When Ti₄N in Cmmm is calculated with r2SCAN meta-GGA, the energy of formation is -0.86 eV per atom.

We ran optPBE-vdW on Hf substituting for Zr (next to 6 P) in Zr4P3S in R-3m (1 in 16) (remark: doubtful: the cells may differ in a second way, such as a distortion that only some of them made, so their differences needn't come from the stated change) and found that its density of states within about 0.4 eV of the Fermi level is 0.456 states/eV per atom.

We ran r2SCAN meta-GGA on Mg₄NiZn in Fmmm and found that its density of states within about 0.4 eV of the Fermi level is 0.388 states/eV per atom.

We ran HSE06 hybrid DFT on an Al_Co⁰ center (site 1 of 2) in VCo₄Al₅ in P4/mmm (supercell size: 40 atoms, reference: pure elements) (remark: doubtful: it includes the strain energy of another functional's geometry) and found that its defect formation energy is 1.86 eV.

We ran r2SCAN meta-GGA on a Li_Ag center (4-fold site) in LaAg₂Al₂ in Cmme (substituted fraction x = 1/12) and found that its lattice constant a is 6.290 Å, its lattice constant b is 6.330 Å, its lattice constant c is 10.74 Å, its mean distance from the doped site to its 4 nearest neighbours is 2.681 Å and its change in volume per atom is 0.113 %.

When a neutral Li interstitial in HgBa2CuO4 in P4/mmm (32-atom cell, from the pure elements) is calculated with PET-MAD-S 1.6 (machine-learned potential), the defect formation energy is -0.39 eV.

We ran DFT (PBEsol) on Sr₃Sn₄Sb in I4/mcm and found that its density of states within about 0.4 eV of the Fermi level is 0.490 states/eV per atom.

When Sb substituting for Sn (next to 5 Se and 1 Te) in Sn2Se3Te in Pm (1 in 8) is calculated with r²SCAN+rVV10, the substitution energy is 0.74 eV.

When Sc₂Co₃RhSn₂ in Fmmm is calculated with MACE-MPA-0 (machine-learned potential), the bulk modulus is 119 GPa.

We ran r2SCAN meta-GGA on Na₃LiH₁₂Si₈O₂₄ in P1 and found that its static permittivity is 5.1.

We ran DFT (PBEsol) on orthorhombic nickel monosilicide (001) in Pnma (t_film = 5.5 Å) and found that its density of states within about 0.2 eV of the Fermi level is 0.590 states/eV per atom.

We ran DFT (PBEsol) on a V_Al⁰ center (site 2 of 3) in Al₃B₂N₅ in R3m (supercell size: 40 atoms, reference: pure elements) (remark: doubtful) and found that its defect formation energy is 8.08 eV.

We ran PET-OMat-S (machine-learned potential) on TiTaNi₂Si₂ (010) in Amm2 (t_film = 5.9 Å) and found that its surface energy is 2.04 J/m².

We ran r2SCAN meta-GGA on an As_P⁰ center (site 5 of 6) in Ga₂Al₂P₃As in P1 (32-atom simulation cell) and found that its mean outward shift of the defect site's first shell of neighbours is 0.060 Å and its largest shift of a host atom is 0.067 Å.

We ran r2SCAN meta-GGA on Co₆GaAl₅ (010) in Cmmm (t_film = 18.0 Å) and found that its mean distance to the nearest neighbour is 2.420 Å, its distance between the film's outermost nuclei is 16.27 Å and its shortest distance between two atoms is 2.366 Å.

When Mg₄Pt₂PdAu in R3̄m is calculated with r2SCAN meta-GGA, the density of states within about 0.4 eV of the Fermi level is 0.314 states/eV per atom.

We ran DFT (PBEsol) on ZrRh₆Ga in P4/mmm and found that its density of states within about 0.4 eV of the Fermi level is 0.894 states/eV per atom.

When a V_La⁰ center (12-fold site) in La₃Pt₄Ge₄ in Immm (33-atom simulation cell) is calculated with BEEF-vdW, the density of states within about 0.4 eV of the Fermi level is 0.683 states/eV per atom.

When Mg substituting for Cr in KCrS2 in R3m (1 in 7) is calculated with TM, the net spin moment of the cell is 17 μB and the largest spin moment on one atom is 2.891 μB.

We ran HISS on a 2D sheet of H₂Cd₂O₃ in P3̄m1 (1-layer) and found that its ionization potential is 5.10 eV.

We ran HSE06 hybrid DFT on a Hf_Zr center in Zr₂SbP in P6₃/mmc (substituted fraction x = 1/16) and found that its density of states within about 0.4 eV of the Fermi level is 0.228 states/eV per atom.

When AgTl₃Te₂ in P2₁/c is calculated with DFT (PBEsol), the volume is 29.6 Å³ per atom. In experiments on it, the volume is 30.15 Å³/atom (diffraction).

When an As_P⁰ center (next to 4 In) in In₅Al₃P₃As₅ in Pm (32-atom simulation cell) is calculated with r²SCAN+D3(BJ)-ATM, the calculated widest gap near the Fermi level is 1.237 eV and the calculated gap between filled and empty levels is 1.237 eV.

We ran r2SCAN meta-GGA on InAl₂NAs₂ in Cm and found that its shortest distance between two atoms is 1.888 Å.

We ran SCAN+rVV10 on the (100) surface of CsPbCl2Br in P4/mbm (7.7 Å film) (remark: doubtful: it includes the strain energy of another functional's geometry) and found that its surface energy is 0.18 J/m².

When Ga₃Al₂P₅ (100) in Imm2 (t_film = 3.9 Å) is calculated with HSE06 hybrid DFT, the electron affinity is 3.46 eV.

We ran r²SCAN+D3(BJ) on a neutral Zr vacancy (site 2 of 3) in Zr5S8 in R-3m (26-atom cell, Zr-rich) and found that its defect formation energy is 2.83 eV.

We ran HSE06 hybrid DFT on LaPtPdIn in P6̄m2 and found that its density of states within about 0.4 eV of the Fermi level is 0.393 states/eV per atom.

We ran DFT (PBEsol) on NiSn₂ in Fm3̄m and found that its density of states within about 0.4 eV of the Fermi level is 0.443 states/eV per atom.

We ran HSEsol on a 2D sheet of InSbS in C2/m (4-layer slab) and found that its ionization potential is 5.44 eV.

We ran r2SCAN meta-GGA on a Te_Hg⁰ center (next to 2 S and 2 Te) in Hg₂Zn₂STe₃ in Cm (32-atom simulation cell) and found that its mean outward shift of the defect site's first shell of neighbours is 0.047 Å and its largest shift of a host atom is 0.840 Å.

When Sc₄SiSe₃ (100) in I4/mmm (t_film = 10.8 Å) is calculated with r2SCAN meta-GGA, the calculated band gap is 0.00 eV.